Calculations on substitutional Ti on the Si site (10-fold site) in Nb5Si3 (Fmmm) (sublattice concentration 1/12) with r²SCAN yield a density of states within about 0.4 eV of the Fermi energy of 0.426 states/eV per atom. With optB88-vdW, we obtain for Ca substituting for Y (15-fold site) in Y5Si3 (P63/mcm) (10% Ca) a density of states within about 0.4 eV of the Fermi energy of 0.626 states/eV per atom. Calculations on Au5AgGa2 (I4/mcm) with HSEsol yield a density of states within about 0.4 eV of the Fermi energy of 0.200 states/eV per atom. Calculations on substitutional I on the S site (6-fold site) in Nb6SnS8 (P-3) (sublattice concentration 1/16) with vdW-DF3-opt2 yield a density of states within about 0.4 eV of the Fermi energy of 0.346 states/eV per atom. Calculations on substitutional Ge on the Ga site (site 1 of 2) in BaSrGa2Al2 (P4mm) (sublattice concentration 1/8) with r²SCAN yield a density of states within about 0.4 eV of the Fermi energy of 0.319 states/eV per atom. With rVV10, we obtain for Pt5S2Se6Te2 (Cm) a density of states within about 0.4 eV of the Fermi energy of 0.307 states/eV per atom. Calculations on substitutional Sn on the Bi site in Sr3BiO6 (R-3) (sublattice concentration 1/4) with PBEsol yield a density of states within about 0.4 eV of the Fermi energy of 1.125 states/eV per atom. With PBEsol, we obtain for substitutional S on the Se site in YBiSe (P4/nmm) (12.5% S-doped) (remark: doubtful: the k-mesh, or the interpolation on it, may be too coarse) a density of states within about 0.4 eV of the Fermi energy of 0.162 states/eV per atom. Calculations on P substituting for C in Ti6GaC (R-3) (1 in 4) with PBEsol yield a density of states within about 0.4 eV of the Fermi energy of 1.079 states/eV per atom. In experiments on CoFe0.5Al0.5 (Pm-3m), the ordered moment is 2.68 μB (film, 10 nm, for Fe, 300 K, XMCD sum rules). With r²SCAN, we obtain for Co2FeAl (Fm-3m) a density of states within about 0.4 eV of the Fermi energy of 0.330 states/eV per atom, a spin polarization near the Fermi level of 8.92 % and a largest local magnetic moment (spin contribution) of 2.887 μB. With PBEsol, we obtain for Si substituting for Sn in SnGe11 (R3) (1 in 4) a density of states within about 0.4 eV of the Fermi energy of 0.083 states/eV per atom. With PBEsol, we obtain for substitutional W on the Ta site (6-fold site) in ZrTa2 (P63/mmc) (sublattice concentration 1/24) a density of states within about 0.4 eV of the Fermi energy of 1.292 states/eV per atom. Calculations on Sr2CaPdAl3Ge2 (Amm2) with PBEsol yield a density of states within about 0.4 eV of the Fermi energy of 0.414 states/eV per atom, a Hill shear modulus of 41.51 GPa, a Young's modulus (Voigt–Reuss–Hill average) of 102.0 GPa, a highest phonon frequency at q = 0 for the cell used in the calculation of 302.4 cm⁻¹, a mixing energy relative to Ca3PdAl3Ge2 and Sr3PdAl3Ge2 in the P-62m structure of 3.914 meV/atom and a Poisson's ratio (Voigt–Reuss–Hill average) of 0.229. Calculations on CuAl2O4 (I41/amd) with MS0 yield a density of states within about 0.4 eV of the Fermi energy of 0.423 states/eV per atom, a spin polarization near the Fermi level of -98.61 % and a largest local magnetic moment (spin contribution) of 0.688 μB. With OFR2, we obtain for substitutional Mg on the Co site in Ta2Co (I4/mcm) (sublattice concentration 1/8) a density of states within about 0.4 eV of the Fermi energy of 0.966 states/eV per atom. Calculations on a neutral Ru-on-Al antisite (next to 6 Al, 4 Cu and 4 Ru) in Ru2Co2CuAl5 (P4/mmm) (40-atom cell) with r²SCAN yield a density of states within about 0.4 eV of the Fermi energy of 0.459 states/eV per atom. Calculations on a neutral Si vacancy (3-fold site) in Y2Au2Si3 (P21/m) (28-atom cell) with HSEsol yield a density of states within about 0.4 eV of the Fermi energy of 0.251 states/eV per atom. With r²SCAN, we obtain for Ca2CoNi3P4 (P-4m2) a density of states within about 0.4 eV of the Fermi energy of 0.443 states/eV per atom, a spin polarization near the Fermi level of -3.86 % and a largest local magnetic moment (spin contribution) of 1.303 μB. Calculations on CoNiSnSb (Pmma) with r2SCAN-L yield a density of states within about 0.4 eV of the Fermi energy of 0.649 states/eV per atom. With BLYP, we obtain for substitutional F on the O site (next to 2 Ti and 1 W) in WTiO4 (I-4m2) (25% F-doped) a density of states within about 0.4 eV of the Fermi energy of 0.392 states/eV per atom. With r2SCAN+rVV10+SOC, we obtain for Ta2W2SSe7 (Pm) a density of states within about 0.4 eV of the Fermi energy of 0.422 states/eV per atom. With r2SCAN+rVV10, we obtain for Cd substituting for Al in FeAl (Pm-3m) (1 in 16) (remark: doubtful: the cells may be in different spin or electronic states, so their differences needn't come from the stated change) a density of states within about 0.4 eV of the Fermi energy of 0.917 states/eV per atom, a spin polarization near the Fermi level of -62.68 %, a net spin magnetic moment per cell of 34.13 μB and a largest local magnetic moment (spin contribution) of 2.576 μB. Calculations on substitutional Pb on the As site (4-fold site) in La2MnIr4As3 (C222) (sublattice concentration 1/9) with PBEsol (remark: not the ground state; doubtful: it relaxed to a cell whose proportions differ from the given one's by over 8%) yield a density of states within about 0.4 eV of the Fermi energy of 0.608 states/eV per atom, a spin polarization near the Fermi level of -5.78 %, a net spin magnetic moment per cell of 10.86 μB and a largest local magnetic moment (spin contribution) of 3.447 μB. With r2SCAN+SOC, we obtain for Mg2La3Ga9 (C2/m) a density of states within about 0.4 eV of the Fermi energy of 0.344 states/eV per atom.